Computed values

DFT-PBEsol run on tetragonal HfIr2Cu (P4/mmm) finished: density of states N(E) averaged over approximately EF ± 0.2 eV = 0.794 states/eV per atom, Fermi-surface average of vF = 3.194 10⁵ m/s, VRH shear modulus G = 114.8 GPa, E_Hill = 299.0 GPa, elastic modulus C11 = 370.4 GPa, elastic modulus C12 = 181.0 GPa
DFT-PBEsol run on orthorhombic NiSi2P3 (Imm2), uniaxial [001] strain of +1.5% finished: density of states N(E) averaged over approximately EF ± 0.2 eV = 0.220 states/eV per atom, E_strain = 1.336 meV/atom, stress along the uniaxial loading direction (positive for tension) = 1.812 GPa
M06-2X run on Ba2SrCdTe4 (Imma), Imma order with 62% unlike pairs finished: computed band gap Eg = 3.90 eV
DFT-PBEsol run on orthorhombic Li3NbS2Se2 (Cmm2), under biaxial strain of -0.8% in the (100) plane (remark: doubtful) finished: orientationally averaged effective hole mass (harmonic average) = 1.759 m_e
HSE06+D3(BJ) run on triclinic ordered Hf0.5Ti0.5TaSeTe3 (P1) (remark: doubtful: it includes the strain energy of another functional's geometry) finished: ΔHf = -0.72 eV/atom
DFT-PBEsol run on tetragonal Ta2Ir (I4/mmm) finished: softest optical mode frequency at q = 0 (negative if unstable) = 110.1 cm^-1
r2SCAN+SOC run on Ir2VAl (Fm-3m), on the lattice of Mn2VAl finished: net spin moment = 0.49 μ_B/atom
DFT (r2SCAN) run on scrutinyite (lead dioxide), uniaxial [001] strain of -0.8% finished: unit-cell edge length a = 5.080 angstrom, b-axis length = 5.959 angstrom, unit-cell edge length c = 5.445 angstrom, ρ_calc = 9.639 g/cc, ⟨dNN⟩ = 2.139 angstrom, shortest bond length from O to its first coordination sphere = 2.139 angstrom [lab value: PbO2 (Pbcn): a = 4.947, b = 5.951, c = 5.497 Å (diffraction, on the paper's own axes); unstrained PbO2 (α, columbite, Pbcn): density 9.8 g/cm³ (X-ray density)]
DFT (r2SCAN) run on rhombohedral Rh2CoCuAl4 (R-3m) finished: ρ_calc = 7.098 g/cc, ⟨dNN⟩ = 2.515 angstrom, unit-cell edge length a = 4.157 angstrom, unit-cell edge length c = 20.46 angstrom, mean bond length between the Cu site and its 14 nearest neighbours = 2.735 angstrom
hybrid DFT (HSE06) run on orthorhombic NbPdSi (Pnma), under biaxial strain of -1.2% in the (010) plane finished: computed band gap Eg = 0.00 eV
hybrid DFT (HSE06) run on monoclinic Ga2Al2NP3 (Cm) finished: cell volume per atom = 17.5 Å^3/atom
DFT (LDA) run on orthorhombic TiTaNiSi3 (Amm2) finished: density of states N(E) averaged over approximately EF ± 0.2 eV = 0.596 states/eV per atom
DFT (r2SCAN) run on tetragonal CrCoPt2 (P4/mmm) finished: density of states N(E) averaged over approximately EF ± 0.2 eV = 1.085 states/eV per atom, spin polarization P close to the Fermi level = -17.91 %, highest spin moment of any atom = 2.998 μ_B
DFT (r2SCAN) run on tetragonal TlS (thallium monosulfide) (I4/mcm), at the lattice parameters of TlSe finished: ⟨dNN⟩ = 2.826 angstrom, mean bond length between the S site and its 2 nearest neighbours = 2.593 angstrom
r2SCAN+SOC run on monoclinic La2Pd2Cu (C2/m) (remark: doubtful: it includes the strain energy of another functional's geometry) finished: ΔHf = -0.65 eV/atom
optPBE-vdW run on monoclinic C13H9BrN2O2S (P21/c) (remark: doubtful) finished: orientationally averaged effective hole mass (harmonic average) = 6.287 m_e
DFT (r2SCAN) run on tetragonal HfMn2Sb2 (I4/mmm) finished: compression modulus = 85 GPa
DFT (r2SCAN) run on monoclinic In8Sn3 (C2/m) finished: computed band gap Eg = 0.00 eV
TPSSh run on tetragonal Y2SeO6 (I-42m) finished: computed band gap Eg = 4.90 eV
MACE-MPA-0 (machine-learned potential) run on tetragonal Ti4NiAu3 (P4/mmm) finished: VRH shear modulus G = 32.54 GPa, E_Hill = 90.16 GPa, elastic modulus C11 = 147.0 GPa, elastic modulus C12 = 109.3 GPa, elastic modulus C13 = 130.9 GPa, elastic modulus C33 = 173.3 GPa
r2SCAN+D3(BJ) run on tetragonal S (sulfur) (I4/mmm), at p = 1 GPa finished: cell volume per atom = 21.3 Å^3/atom [lab value: S (Fddd) at ambient pressure: volume 25.76 Å³/atom (298 K, diffraction)]
hybrid DFT (HSE06) run on orthorhombic MgScInAl (Pmmm) finished: computed band gap Eg = 0.00 eV
hybrid DFT (HSE06) run on rhombohedral K2CdSnI6 (R3) finished: computed band gap Eg = 1.87 eV
SCAN+rVV10 run on cubic VBiO3 (Pm-3m), at the lattice parameters of AlBiO3 finished: density of states N(E) averaged over approximately EF ± 0.2 eV = 0.630 states/eV per atom, spin polarization P close to the Fermi level = 72.67 %, highest spin moment of any atom = 1.533 μ_B